DFT results

## Ag4OI2 (No. 139)
SevenNet-l3i5 (machine-learned potential) results
atomic volume: 23.0 Å³ per atom

## 4H-Si (P63/mmc)
PBE results
atomic volume: 20.4 Å³ per atom
measured: Si (Fd-3m): volume 20.02 Å³/atom (300 K, diffraction)

## Ba2TiSnO6 (Pmm2), +1.5% uniaxial strain along [001]
rigid-ion Morse (force field) results
remark: doubtful
atomic volume: 13.5 Å³ per atom

## Al4ScBN6 (No. 156)
AM05 results
atomic volume: 10.3 Å³ per atom

## CdI2-type SnSe2, at 8 GPa
PBE+rVV10L results
atomic volume: 22.5 Å³ per atom
measured: SnSe2 (P-3m1) at ambient pressure: volume 25.73 Å³/atom (diffraction)

## GeSi2 (No. 156), -0.8% biaxial strain in the (11-20) plane
PET-OMAD-S (machine-learned potential) results
atomic volume: 20.6 Å³ per atom

## Ga2NP (No. 8)
PET-MAD-S 1.6 (machine-learned potential) results
atomic volume: 15.4 Å³ per atom

## MgZrO3 (Cm), -1.2% biaxial strain in the (001) plane
rigid-ion Morse (force field) results
atomic volume: 12.0 Å³ per atom

## high quartz (SiO2), +1% biaxial strain in the (0001) plane
PBEsol results
atomic volume: 13.9 Å³ per atom
measured: unstrained SiO2 (P6222): volume 13.23 Å³/atom (diffraction)

## NiPt7 (No. 10)
MEAM (force field) results
atomic volume: 14.6 Å³ per atom

## AlTaO4 (Cmc21)
PET-OMat-S (machine-learned potential) results
atomic volume: 12.2 Å³ per atom
measured: AlTaO4 (C2/m): volume 11.73 Å³/atom (diffraction)

## TiCs2F6 (No. 164)
PET-OMat-S (machine-learned potential) results
atomic volume: 19.7 Å³ per atom
measured: volume 18.59 Å³/atom (295 K, diffraction)

## MoN (No. 194), -1% biaxial strain in the (0001) plane
PBEsol results
atomic volume: 9.6 Å³ per atom
measured: unstrained MoN (P63mc): volume 10.01 Å³/atom (diffraction)

## YAlO3 (R-3c), +0.5% biaxial strain in the (0001) plane
PBEsol results
atomic volume: 10.1 Å³ per atom
measured: unstrained YAlO3 (P63/mmc): volume 12.34 Å³/atom (diffraction)

## MgPbSSe (No. 160)
LDA results
atomic volume: 28.9 Å³ per atom

## Al2LuScO6 (No. 164), at 5 GPa
PBEsol results
atomic volume: 10.5 Å³ per atom

## In4O4SSe (No. 47), +2% biaxial strain in the (001) plane
PET-MAD-S 1.6 (machine-learned potential) results
atomic volume: 17.8 Å³ per atom

## AlScN2 (No. 8), -3% uniaxial strain along [001]
r2SCAN results
atomic volume: 12.0 Å³ per atom

## NbRuBa2O6 (No. 123), +1% biaxial strain in the (001) plane
SevenNet-l3i5 (machine-learned potential) results
atomic volume: 14.1 Å³ per atom

## MgAg6 (I4/mmm), -1% uniaxial strain along [100]
EAM (force field) results
atomic volume: 17.8 Å³ per atom

## Ga3InTe2Se2 (No. 156), at 2 GPa
PBE+D3(BJ) results
atomic volume: 26.8 Å³ per atom

## L12 FePd3 (No. 221)
PBEsol results
atomic volume: 13.9 Å³ per atom

## SnCuNi2 (No. 216), at 8 GPa
PET-OMat-S (machine-learned potential) results
atomic volume: 12.8 Å³ per atom
measured: SnCuNi2 (Fm-3m) at ambient pressure: volume 13.05 Å³/atom (diffraction)

## MoWNb2 (No. 25), at 16 GPa
PBE results
atomic volume: 15.9 Å³ per atom

## PdCoSi2 (No. 4)
PBE results
atomic volume: 12.6 Å³ per atom

## Cu2InAlO4 (C2/m)
PBEsol results
atomic volume: 11.8 Å³ per atom

## GeHfO4 (No. 187)
PBEsol results
remark: doubtful
atomic volume: 25.7 Å³ per atom
measured: GeHfO4 (I41/a): volume 10.34 Å³/atom (diffraction)

## KLaHfTiO6 (F-43m)
r2SCAN results
atomic volume: 12.8 Å³ per atom

## antiperovskite Ti3InC (Pm-3m)
PBEsol results
atomic volume: 14.8 Å³ per atom

## CrVN2 (No. 25)
PBEsol results
atomic volume: 8.1 Å³ per atom

## spinel Hf3N4
vdW-DF-cx results
atomic volume: 13.1 Å³ per atom
measured: Hf3N4 (I-43d): volume 10.75 Å³/atom (diffraction)

## B2NP (P3m1)
PBE+D3(BJ) results
atomic volume: 9.8 Å³ per atom